First-principles data

When CuAu-ordered Ga₀.₅Al₀.₅As (P4̄m2, No. 115) is calculated with PBEsol+D3(BJ), the volume is 22 Å3/atom.
We ran DFT-LDA on 4H-Cu (P63/mmc) (+0.5% uniaxial strain along [11-20]) and found that its mean lateral strain ε_lat is -0.180 %.
When CoAgSi2 (Pmn21) is calculated with DFT (PBEsol), the a-axis lattice constant is 3.302 Å, the b is 5.555 Å, the c lattice constant is 5.993 Å, the density is 6.736 g/cm^3, the average nearest-neighbor distance is 2.328 Å and the minimum first-shell distance around Ag is 2.376 Å.
We ran HSE06 hybrid DFT on KLiTa2O6 (R3m) and found that its calculated minimum direct band gap is 3.320 eV.
We ran PBE+D3(BJ) on ordered AlSe₀.₅S₀.₅ (P3m1, No. 156) and found that its formation enthalpy is -0.8 eV/atom.
When CoNi₃Ge₂Si₂ (Pm, No. 6) is calculated with r2SCAN meta-GGA, the volume is 12 Å3/atom.
When InGaP2 (P3m1) (+1% uniaxial strain along [0001]) is calculated with DFT (PBE), the calculated band-gap energy is 0.7 eV. Experiment gives unstrained InGaP2 (alloy, F-43m) a band gap of 1.9 eV (295 K).
When ZrTi₃TaN₅ (I4mm, No. 107) is calculated with MACE-MPA-0 (machine-learned potential), the formation enthalpy is -1.6 eV/atom.